Computed values

compound, symmetry, system, functional, volume [Å³ per atom], expt.
Sb, "Fm-3m, No. 225", -, GGA-PBE, 27.4, volume 24.49 Å³/atom (diffraction)
LiOsO3, "R-3c, No. 167", +1.5% biaxial strain in the (0001) plane, LAK, 10.2, -
Pb3FeTa2O9, "Cm, No. 8", -, PBE+U, 14.1, -
WTi3O8, "P2/m, No. 10", -, GGA-PBEsol, 10.6, -
FeNiB2, "Amm2, No. 38", -0.5% biaxial strain in the (001) plane, GGA-PBEsol, 7.7, -
ThNi2Ge2, "P4/nmm, No. 129", -, SevenNet-0 (machine-learned potential), 16.9, -
TiSiO4, "Pmma, No. 51", +0.75% biaxial strain in the (001) plane, vdW-DF-cx, 20.8, -
CsCl-type TiRu, -, -, GGA-PBEsol, 14.1, volume 14.42 Å³/atom (diffraction)
Ni6GeSi, "P4/mmm, No. 123", -, GGA-PBEsol, 10.7, -
ZrTiO4, "F-43m, No. 216", -, r²SCAN, 27.2, -
WMoAl10, "P312, No. 149", -0.5% uniaxial strain along [11-20], PET-OMAD-S (machine-learned potential), 15.1, -
ilmenite CdSnO3, -, +1.6% uniaxial strain along [0001], GGA-PBEsol, 13.2, -